Computed values

[HSEsol] AgBe2BS4 (I-42m): net magnetization = 0.00 μ_B/atom
[hybrid DFT (HSE06)] Na3AlZrBr10 (R3m): computed energy band gap = 3.97 eV
[DFT (r2SCAN)] ReTaTi (I4mm, no. 107): charge-current spin polarization P_j (majority spin positive) = 0.0 %
[r²SCAN+U fit to orders, mean field] CrRb2F4 (Cmce, no. 64), transition: Curie: mean-field Curie temperature from energy mapping = 124 K
[DFT (r2SCAN)] Pd4NiSrGe3 (Cmcm, no. 63): enthalpy of formation = -0.59 eV per atom
[r²SCAN+D4] BiYCl6 (P-6, no. 174): enthalpy of formation = -1.93 eV per atom
[HSEsol] GaCs2H3 (P6_3mc, no. 186): computed energy band gap = 2.52 eV
[DFT (r2SCAN)] Li4Ni3O6 (C2/m): calculated density = 4.38 g/cc, energy of cohesion = 4.39 eV per atom
[HSE06+D3] 4H-CdI2 (P63mc): computed energy band gap = 3.11 eV; vs experimental value: band gap 3.2 eV (an indirect gap, at an unstated temperature, by optical absorption, on a single crystal)
[r²SCAN+rVV10] Na5P3S10 (C2): computed energy band gap = 2.52 eV
[r²SCAN+D3] CuNCl (P-3m1, no. 164): net magnetization = 0.00 μ_B/atom
[DFT (r2SCAN)] half-Heusler PdLuSb (F-43m, no. 216): calculated density = 9.83 g/cc, ΔE vs. competing phases = -168 meV per atom, energy of cohesion = 4.83 eV per atom
[DFT (r2SCAN)] MnNi4O8 (C2/m, no. 12): largest atom-resolved magnetic moment = 2.69 Bohr magnetons, J_s = 0.63 T, abs((N_↑ − N_↓)/(N_↑ + N_↓)) at E_F = 94 %
[DFT (PBE)] B7O9F3 (R3, no. 146): volume per atom = 26.5 Å^3/atom
[DFT (r2SCAN)] MnRbF4 (C2/c, no. 15): enthalpy of formation = -3.00 eV per atom
[r²SCAN+rVV10] LuLiS2 (R-3m, no. 166): calculated density = 5.35 g/cc, ΔE vs. competing phases = -82 meV per atom, energy of cohesion = 5.20 eV per atom
[hybrid DFT (HSE06)] anti-Ruddlesden-Popper Ba4Sb2O: computed direct band gap = 1.18 eV, calculated density = 5.28 g/cc, ΔE vs. competing phases = 5 meV per atom
[DFT (r2SCAN)] rock-salt AgCl (Fm-3m): calculated density = 5.58 g/cc, ΔE vs. competing phases = -51 meV per atom, energy of cohesion = 2.73 eV per atom; vs experimental value: density 5.56 g/cm³ (cerargyrite, given as specific gravity), cohesive energy 127 kcal/mol
[DFT (r2SCAN)] LiBePO4 (I-4): enthalpy of formation = -2.69 eV per atom
[DFT (PBE)] PdSc2 (I4/mcm, no. 140): calculated density = 5.19 g/cc, ΔE vs. competing phases = 91 meV per atom, energy of cohesion = 4.55 eV per atom, D(E_F) = 1.93 per eV per atom
[hybrid DFT (HSE06)] HfLi2O3 (C2/c, no. 15): computed direct band gap = 6.13 eV, calculated density = 6.65 g/cc, ΔE vs. competing phases = 5 meV per atom; vs experimental value: HfLi2O3 (Cc): density 6.54 g/cm³ (directly measured, not X-ray density)
[DFT (r2SCAN)] Mn2CaSb2 (P4mm, no. 99): calculated density = 4.58 g/cc, energy of cohesion = 3.28 eV per atom
[DFT (r2SCAN)] AlCr2C MAX phase (P6_3/mmc, no. 194): largest atom-resolved magnetic moment = 1.32 Bohr magnetons, J_s = 0.00 T, abs((N_↑ − N_↓)/(N_↑ + N_↓)) at E_F = 0.0 %, E(lowest non-FM order) − E(FM) = -75 meV per magnetic atom
[DD-r²SCANH with spin-orbit coupling] B1 BaO: computed energy band gap = 4.14 eV; vs experimental value: band gap 4.2 eV (single crystal)
[hybrid DFT (HSE06)] PdCsF3 (Pm-3m, no. 221): net magnetization = 0.00 μ_B/atom
[DFT (r2SCAN)] MoWC2 (P-6m2, no. 187): net magnetization = 0.00 μ_B/atom
[an independent-particle absorption spectrum (r²SCAN, shifted to HSE06's gap)] Hf(AsO4)Cl (P4/nmm), gap: HSE06, wavelength: 589, thickness: 500: computed absorption onset offset E_onset − E_g = 0.75 eV, polarization anisotropy of the absorption onset = 0.01 eV, α(589 nm) = 0.00 per μm, theoretical maximum solar cell efficiency for a film 500 nm thick = 0.0 %, index of refraction n for 589 nm light = 1.80, double refraction for 589 nm light = 0.043
[hybrid DFT (HSE06)] BiCsF4 (P6_3/mmc, no. 194): enthalpy of formation = -2.57 eV per atom
[PBE+U] Fe3Mn2La3O12 (R3, no. 146) (remark: the magnetic order is undecided): largest atom-resolved magnetic moment = 4.23 Bohr magnetons, J_s = 0.15 T, E(lowest non-FM order) − E(FM) = -126 meV per magnetic atom
[DFT (LDA)] L21 CrRu2Si: calculated density = 9.56 g/cc
[DFT (r2SCAN)] Zr2SrBaO6 (Pmc2_1, no. 26): computed energy band gap = 4.02 eV
[DFT (r2SCAN)] Ti2NiB2 (Immm): calculated density = 5.63 g/cc, ΔE vs. competing phases = 113 meV per atom, energy of cohesion = 6.00 eV per atom, D(E_F) = 0.75 per eV per atom